First-principles data

Q: What does HSE give for trigonal TlHgScBr6 (space group P312)?
A: The computed least direct gap is 2.84 eV, the computed band gap with spin-orbit coupling is 2.60 eV and the computed least direct gap with spin-orbit coupling is 2.79 eV.

Task: estimate the HSE result for CeU4O10 (space group I4/mmm).
Answer: computed band gap 0.0 eV

Q: What does r²SCAN give for Mg4ZnIn4 (space group I4/mmm)?
A: The elastic constant (C11) is 57.8 GPa, the elastic constant (C12) is 48.1 GPa, the elastic constant (C13) is 34.5 GPa, the elastic constant (C33) is 79.9 GPa, the elastic constant (C44) is 10.7 GPa and the elastic constant (C66) is 2.4 GPa.

Task: estimate the r²SCAN+rVV10 result for trigonal NaGaHfCl6 (space group P-31c).
Answer: distance to the next valence band 0.50 eV

Task: estimate the r²SCAN result for orthorhombic La2IrIn (space group Cmcm).
Answer: plasma frequency 3.23 eV, rms Fermi velocity 4.50 ×10⁵ m/s, resistivity times mean free path 24.2 ×10⁻¹⁶ Ω m², lowest plasma frequency 2.11 eV, highest plasma frequency 3.81 eV and resistivity times mean free path along best axis 19.9 ×10⁻¹⁶ Ω m²

Q: What does r²SCAN+rVV10 give for Cs2CuNbS4 (space group Fddd)?
A: The electrons per atom (filled shells, Cs 5p) is 6.0, the band centre from the valence band top (filled shells, Cs 5p) is -7.98 eV, the electrons per atom (filled shells, Cu 3d) is 9.6, the band centre from the valence band top (filled shells, Cu 3d) is -1.80 eV, the electrons per atom (filled shells, Nb 4d) is 4.0 and the electrons per atom (filled shells, S 3p) is 4.8.

Task: estimate the r²SCAN+rVV10 result for La2RhTe (space group R-3m).
Answer: plasma frequency 3.62 eV, rms Fermi velocity 4.98 ×10⁵ m/s, resistivity times mean free path 19.2 ×10⁻¹⁶ Ω m², lowest plasma frequency 3.51 eV, highest plasma frequency 3.82 eV and resistivity times mean free path along best axis 16.1 ×10⁻¹⁶ Ω m²

Task: estimate the r²SCAN result for orthorhombic Sr2In3 (space group Fdd2).
Answer: computed band gap 0.0 eV

Task: estimate the r²SCAN+rVV10 result for monoclinic Rb2KPbBr6 (space group P2_1/c).
Answer: field gradient Vzz (Rb) -1.82 ×10²¹ V/m², field gradient's asymmetry (Rb) 0.53, quadrupole coupling size (Rb) 5.87 MHz, highest NQR line (Rb) 3.07 MHz, field gradient Vzz (K) 0.64 ×10²¹ V/m² and field gradient's asymmetry (K) 0.13

Task: estimate the r²SCAN+rVV10 result for cubic Fr2YInI6 (space group Fm-3m).
Answer: mean Bader basin volume (Fr) 51.8 Å³, mean Bader basin volume (Y) 15.6 Å³, mean Bader basin volume (In) 27.6 Å³ and mean Bader basin volume (I) 55.9 Å³

Q: What does r²SCAN give for MoPt5Zn4 (space group P4/mmm)?
A: The elastic constant (C11) is 384 GPa, the elastic constant (C12) is 92.9 GPa, the elastic constant (C13) is 172 GPa, the elastic constant (C33) is 268 GPa, the elastic constant (C44) is 90.8 GPa and the elastic constant (C66) is 65.5 GPa.

Q: What does r²SCAN give for shirokshinite (K0.5Na0.5MgSi2O5F)?
A: The field gradient Vzz (Si) is -2.52 ×10²¹ V/m², the field gradient's asymmetry (Si) is 0.11, the field gradient Vzz (F) is -1.95 ×10²¹ V/m² and the field gradient's asymmetry (F) is 0.41.

Q: What does r²SCAN give for rhombohedral RhIr4 (space group R-3m)?
A: The absorption of a small sphere in water (400 to 700 nm) is 6.7 μm²/μm³ and the absorption of a small sphere in water (700 to 1350 nm) is 1.8 μm²/μm³.

Q: What does r²SCAN+U give for cubic Ca3FeAlSi3O12 (space group Ia-3)?
A: The energy of formation is -3.2 eV/atom.

Task: estimate the r²SCAN+U shifted to the HSE06 gap result for triclinic MgMn4Ta4Nb4O24 (space group P1).
Answer: computed onset above band gap 0.14 eV, onset of direct absorption at 10 per μm 3.56 eV, direct absorption at 589 nm 2.0 per μm and efficiency of an ideal solar cell 0.5 μm thick by direct absorption 24.1 %

Q: What does r²SCAN+rVV10 give for triclinic C17H16N4O2 (space group P-1)?
A: The mean Bader basin volume (C) is 9.7 Å³, the mean Bader basin volume (H) is 6.2 Å³, the mean Bader basin volume (O) is 13.3 Å³ and the mean Bader basin volume (N) is 16.1 Å³.

Q: What does r²SCAN+rVV10 give for monoclinic CsAsCl6 (space group C2/c)?
A: The hole mass (at 17° from [101]) is 2.1 m_e, the hole mass (at 18° from [10−1]) is 5.8 m_e and the hole mass (along b) is 9.5 m_e.

Task: estimate the r²SCAN+U result for monoclinic MnPdO4 (space group P2_1/c).
Answer: shear modulus 116 GPa, Young's modulus 296 GPa, Poisson ratio 0.27, density 6.33 g/cm³, hydrostatic bulk modulus 216 GPa and universal anisotropy index 1.2

Q: What does r²SCAN+rVV10 give for triclinic AgPuH2Br8 (space group P-1)?
A: The mean electron mass is 3.30 m_e.

Q: What does r²SCAN give for monoclinic HfTi4Os (space group C2/m)?
A: The states at the Fermi level is 0.78 per eV per atom.

Task: estimate the r²SCAN+rVV10 result for monoclinic Rb3PmTb2Te6 (space group C2/m).
Answer: electron mass (along a) 0.42 m_e, electron mass (along b) 0.42 m_e and electron mass (normal to the ab plane) 0.72 m_e

Q: What does r²SCAN give for Cu4Au2Al (space group Cmmm)?
A: The energy of formation is -0.1 eV/atom.

Q: What does r²SCAN+rVV10 give for monoclinic PbCdSn2Br8 (space group P2/m)?
A: The electrons per atom (filled shells, Pb 6s) is 2.0, the band centre from the valence band top (filled shells, Pb 6s) is -7.06 eV, the electrons per atom (filled shells, Pb 6p) is 1.4, the electrons per atom (filled shells, Cd 4d) is 10, the band centre from the valence band top (filled shells, Cd 4d) is -8.17 eV and the electrons per atom (filled shells, Sn 5s) is 2.0.

Q: What does r²SCAN+rVV10 give for monoclinic CF4 (space group C2/c)?
A: The hole mass (along b) is 10 m_e, the hole mass (at 14° from a) is 17 m_e and the hole mass (at 14° from the normal to the ab plane) is 47 m_e.

Q: What does r²SCAN+rVV10 shifted to the HSE06 gap give for monoclinic Rb2Na2ThTe4 (space group C2/m)?
A: The refractive index at 589 nm (at 11° from c) is 2.55, the refractive index at 589 nm (at 32° from a) is 2.63 and the refractive index at 589 nm (along b) is 2.76.

Q: What does r²SCAN+U shifted to the HSE06 gap give for tetragonal LiCuMnCl6 (space group P4_2nm)?
A: The refractive index at 589 nm (across c) is 2.60 and the refractive index at 589 nm (along c) is 3.07.

Q: What does r²SCAN give for Ca3Ni6Zn2 (space group Im-3m)?
A: The states at the Fermi level per eV per atom of its element (Ca 3d) is 0.44, the states at the Fermi level per eV per atom of its element (Ni 3d) is 0.79 and the states at the Fermi level per eV per atom of its element (Zn 3d) is 0.025.

Task: estimate the r²SCAN result for RbK2PtO4 (space group I-4m2).
Answer: field gradient Vzz (Rb) -1.31 ×10²¹ V/m², field gradient's asymmetry (Rb) 0.00, quadrupole coupling size (Rb) 4.24 MHz, highest NQR line (Rb) 2.12 MHz, field gradient Vzz (O) -8.90 ×10²¹ V/m² and field gradient's asymmetry (O) 0.03

Q: What does r²SCAN give for tetragonal TaRuIrGa (space group I-4m2)?
A: The permittivity at 633 nm (ε1) is 21 and the permittivity at 633 nm (ε2) is 20.

Q: What does r²SCAN shifted to the HSE06 gap give for triclinic Bi14MoO24 (space group P1)?
A: The onset of direct absorption at 1 per μm is 3.96 eV, the computed onset above band gap is 0.16 eV, the onset of direct absorption at 10 per μm is 4.18 eV, the direct absorption at 589 nm is 0.00 per μm and the efficiency of an ideal solar cell 0.5 μm thick by direct absorption is 0.1 %.

Q: What does r²SCAN give for tetragonal La2TcO5 (space group I4/m)?
A: The electron mass (in the ab plane) is 8.5 m_e and the electron mass (along c) is 6.0 m_e.

Measurements on Sr2ZnMoO6 (I4/m) find a band gap of 2.7 eV (powder, diffuse reflectance).
Task: estimate the HSE result for monoclinic Sr2ZnMoO6 (space group C2/m).
Answer: computed least direct gap 3.77 eV and computed band gap with spin-orbit coupling 3.60 eV